Simulation summary

Task: estimate the r2SCAN+rVV10 result for cubic magnesium germanide.
Answer: longitudinal velocity of sound 6.27 km/s, transverse speed of sound 4.00 km/s and TD 471 K
As measured, it has a Debye temperature of 488 K.

Task: estimate the DFT-r2SCAN result for layered perovskite distrontium ruthenate.
Answer: longitudinal velocity of sound 6.51 km/s, transverse speed of sound 3.63 km/s and TD 499 K
In the lab, Sr2RuO4 (I4/mmm) shows a Debye temperature of 465 K (300 K, from elastic constants by resonant ultrasound spectroscopy).

Task: estimate the DFT-r2SCAN result for rock-salt hafnium nitride (No. 225).
Answer: longitudinal velocity of sound 6.11 km/s, transverse speed of sound 3.48 km/s and TD 504 K
When it is measured, the Debye temperature is 421 K (B1, calorimetric, computed per mole of metal atoms only, low-temperature specific heat).

Q: What does PBE+D3 give for rock-salt yttrium monosulfide?
A: The longitudinal velocity of sound is 5.79 km/s, the transverse speed of sound is 3.10 km/s and the TD is 349 K.
Experiment gives YS (Fm-3m) a longitudinal speed of sound of 5.794 km/s (single crystal, isotropic average of ultrasonic single-crystal elastic constants), a transverse speed of sound of 3.18 km/s (from the elastic constants, on a single crystal) and a Debye temperature of 358 K (single crystal, calorimetric, low-temperature specific heat).

Task: estimate the revPBE+D3 result for orthorhombic iodine.
Answer: longitudinal velocity of sound 2.39 km/s, transverse speed of sound 1.47 km/s and TD 130 K
Measurements on it find a Debye temperature of 106 K (calorimetric, fitted to heat capacity curve).

Task: estimate the rev-vdW-DF2 result for C15b Ni₅Zr.
Answer: longitudinal velocity of sound 6.03 km/s, transverse speed of sound 3.22 km/s and TD 464 K
As measured, it has a Debye temperature of 485 K (AuBe5 type).

Q: What does DFT (LDA) give for rhombohedral boron carbide (No. 166)?
A: The longitudinal velocity of sound is 13.7 km/s, the transverse speed of sound is 8.32 km/s and the TD is 1413 K.
Experimentally, B4C (R-3m) has a longitudinal speed of sound of 13.9 km/s (ceramic, hot-pressed, 99.5% dense), a transverse speed of sound of 8.9 km/s (polycrystal, ultrasonic) and a Debye temperature of 1480 K (polycrystal, from elastic constants, ultrasonic pulse-echo overlap).

Q: What does vdW-DF3-opt2 give for potassium fluoride (No. 225)?
A: The longitudinal velocity of sound is 4.80 km/s, the transverse speed of sound is 2.70 km/s and the TD is 330 K.
Measurements on KF (Fm-3m) find a longitudinal speed of sound of 4.63 km/s (rock salt, polycrystal), a transverse speed of sound of 2.587 km/s (298 K) and a Debye temperature of 336 K (from elastic constants at 4.2 K).

Q: What does rVV10 give for barium manganese arsenide (No. 139)?
A: The longitudinal velocity of sound is 3.92 km/s, the transverse speed of sound is 2.24 km/s and the TD is 261 K.
Measurements on it find a Debye temperature of 246 K (tetragonal ThCr2Si2-type, calorimetric, low-temperature heat capacity).

Q: What does MS2 give for zinc oxide?
A: The longitudinal velocity of sound is 6.02 km/s, the transverse speed of sound is 2.70 km/s and the TD is 397 K.
Measurements on it find a longitudinal speed of sound of 6.4 km/s (zincite), a transverse speed of sound of 3 km/s and a Debye temperature of 440 K (calorimetric, adiabatic calorimetry below 20 K).

Q: What does LAK give for sodium bromate (No. 198)?
A: The longitudinal velocity of sound is 4.40 km/s, the transverse speed of sound is 2.45 km/s and the TD is 332 K.
In experiments on it, the longitudinal speed of sound is 3.954 km/s (cubic, single crystal, 298 K, Hill average of single-crystal constants, adiabatic, ultrasonic pulse), the transverse speed of sound is 2.236 km/s (cubic, single crystal, 300 K, Hill average of single-crystal constants, adiabatic, ultrasonic pulse) and the Debye temperature is 247 K.

Task: estimate the vdW-DF2 result for rhombohedral Sb (R-3m).
Answer: longitudinal velocity of sound 2.58 km/s, transverse speed of sound 1.45 km/s and TD 131 K
In the lab, it shows a longitudinal speed of sound of 3140 m/s, or 3.14 km/s (α-As type), a transverse speed of sound of 1800 m/s (α-As type) and a Debye temperature of 211 K (rhombohedral).